Computed values

Calculations on CsGaCl3 (space group Pm-3m) (started as Pm-3m) with r²SCAN yield an incompressibility of 35 GPa.

Calculations on LuZn2Ga (space group Cmcm) with PET-OMat-S (machine-learned potential) yield an incompressibility of 78 GPa.

Calculations on RbNa₂Tl₃I₆ (space group C2/m) with PET-OMAD-S (machine-learned potential) yield an incompressibility of 15 GPa.

With PET-OMat-S (machine-learned potential), we obtain for NbFe₂Ni₈ (space group C2/m) an incompressibility of 190 GPa.

Calculations on HfTiAu₂Cu₂In₂ (space group I4̄) with MACE-MPA-0 (machine-learned potential) yield an incompressibility of 93 GPa.

Calculations on C₆H₁₄N₂Te₁₀ (space group P1̄) with HSE06+D3(BJ) yield an incompressibility of 16 GPa.

With r²SCAN, we obtain for AgMg5 (space group I4/mcm) (on the lattice of AgCd5) an incompressibility of 46 GPa.

Calculations on Zr₆O₃N (space group R3̄) with SevenNet-l3i5 (machine-learned potential) yield an incompressibility of 208 GPa.

Calculations on CsYCdCl₆ (space group P312) with PBEsol yield an incompressibility of 15 GPa.

Calculations on CrPt₅ (space group Cmmm) with PET-OMat-S (machine-learned potential) yield an incompressibility of 220 GPa.

With r²SCAN, we obtain for VMoCo₈ (space group P4/m) (remark: doubtful) an incompressibility of 200 GPa.

Calculations on Sc₂TeS (space group P4/mmm) with LDA yield an incompressibility of 91 GPa.

Calculations on Sc2Pd4ZnIn (space group C2) with PET-OMAD-S (machine-learned potential) yield an incompressibility of 128 GPa.

With PBEsol, we obtain for CsKCa2P2 (space group P4mm) an incompressibility of 25 GPa.

With PBEsol, we obtain for MgCdSe₂ (space group P6̄m2) an incompressibility of 54 GPa.

Calculations on CaInBr₆ (space group Fm3̄m) with PET-MAD-S 1.6 (machine-learned potential) yield an incompressibility of 22 GPa.

Calculations on NaAlSiS₄ (space group I4̄) with PET-OMAD-S (machine-learned potential) yield an incompressibility of 28 GPa.

With PET-OMat-S (machine-learned potential), we obtain for Mg4PdRh (space group Cmmm) an incompressibility of 61 GPa.

Calculations on Fe₃Al₂Ge (space group P3̄m1) with PET-OMat-S (machine-learned potential) yield an incompressibility of 173 GPa.

With rVV10, we obtain for WSTe (space group P2/m) (using the TiSTe cell parameters) an incompressibility of 33 GPa.

Calculations on LuTaO4 (space group Cmc21) with MACE-MPA-0 (machine-learned potential) yield an incompressibility of 134 GPa.

With AM05, we obtain for Pb2BO3Br (space group P321) an incompressibility of 28 GPa.

With PET-OMat-S (machine-learned potential), we obtain for NiZn₂In (space group P6₃/mmc) an incompressibility of 90 GPa.

Calculations on AgNiI₄ (space group C2) with PET-OMat-S (machine-learned potential) (remark: doubtful) yield an incompressibility of 6 GPa.

With PET-OMat-S (machine-learned potential), we obtain for ZrNiGa (space group P6₃/mmc) an incompressibility of 125 GPa.

Calculations on Hf₃Ti₃CoSeS (space group P6̄) with PBEsol yield an incompressibility of 156 GPa.

With rev-vdW-DF2, we obtain for NbAs (space group I41md) (on the lattice of NbP) an incompressibility of 250 GPa. Measurements on NbAs (tetragonal, I41md) find a bulk modulus of 179.6 GPa (powder, 300 K, high-pressure XRD).

With PBEsol, we obtain for KUCuTe₃ (space group Cmcm) an incompressibility of 23 GPa.

With SevenNet-l3i5 (machine-learned potential), we obtain for MnRu₂Al₃ (space group P4/mmm) an incompressibility of 118 GPa.

With r²SCAN, we obtain for PbHOBr (space group P6₃mc) an incompressibility of 41 GPa.

Calculations on Ti₂NbCo₆Ni₃ (space group R3m) with PBEsol yield an incompressibility of 238 GPa.

Calculations on ScCr₂AlO₆ (space group R3) with HSE06 yield an incompressibility of 230 GPa.